First-principles data

crystal & space group & case & functional & remark & volume [Å³ per atom] & lab value \\
\hline
ordered MgS0.6Se0.4 & Cm & - & r2SCAN & - & 24.0 & - \\
Y3ZrAs4 & Cmmm & - & r2SCAN & - & 23.4 & - \\
Tl5Br4I & C2/m & - & r2SCAN & - & 38.4 & - \\
AgF6Ru & R-3 & uniaxial strain ∥ [0001]: -2.4% & HSE06 & - & 17.3 & - \\
CdHg2Zn2Te5 & R3m & - & HSE06 & - & 32.8 & - \\
L10 AuCu & - & - & EAM (force field) & doubtful: it relaxed to a cell whose proportions differ from the given one's by over 8% & 14.1 & volume = 14.39 Å³/atom (diffraction) \\
Ru3Ti5 & P4/mmm & - & r2SCAN & - & 14.9 & - \\
CoNi2Ta & P4/mmm & - & OFR2 & - & 11.8 & - \\
Ar & Im-3m & at 2 GPa & HSE06+D3 & - & 31.3 & - \\
LuNOV & P4/mmm & - & PET-OMat-S (machine-learned potential) & - & 12.1 & - \\
ordered CdSe0.6Te0.4 & C2/m & under an applied pressure of 1.5 GPa & MACE-MPA-0 (machine-learned potential) & - & 25.1 & - \\
As2O9S2 & P21/c & under an applied pressure of 0.5 GPa & HSE06+D3(BJ) & - & 13.4 & As2O9S2 (P21/c) at ambient pressure: volume = 14.13 Å³/atom (diffraction) \\
ReSSe & P3m1 & - & r²SCAN+D3(BJ) & - & 19.2 & - \\
AlCu2GaS4 & P1 & - & HSE06 & - & 18.9 & - \\
ordered Mo0.75W0.25Se3 & Cm & - & rev-vdW-DF2 & - & 26.9 & - \\
Mn2NiMoO6 & R3 & at 6 GPa & PBEsol & doubtful & 9.3 & - \\
WPtS4 & P2/m & - & r²SCAN+rVV10 & - & 19.2 & - \\
orthorhombic CdCu2GeS4 & - & uniaxial strain ∥ [001]: -1.6% & HSE06 & - & 20.0 & unstrained CdCu2GeS4 (Pmn21): volume = 19.85 Å³/atom (diffraction) \\
Pb2GaNbO6 & Fm-3m & - & PBEsol & - & 12.4 & - \\
Co3Ag6Sn2Bi & P3m1 & - & PET-OMat-S (machine-learned potential) & - & 18.1 & - \\
HgMg2SSe2 & Cmc21 & - & PBEsol & - & 25.8 & - \\
Ga6S3Se2Te & P3m1 & - & rev-vdW-DF2 & - & 24.2 & - \\
FeNbRu2 & P4/mmm & - & PBEsol & - & 14.2 & - \\
Ba5Mn5O13 & P4/m & - & r2SCAN & - & 13.7 & - \\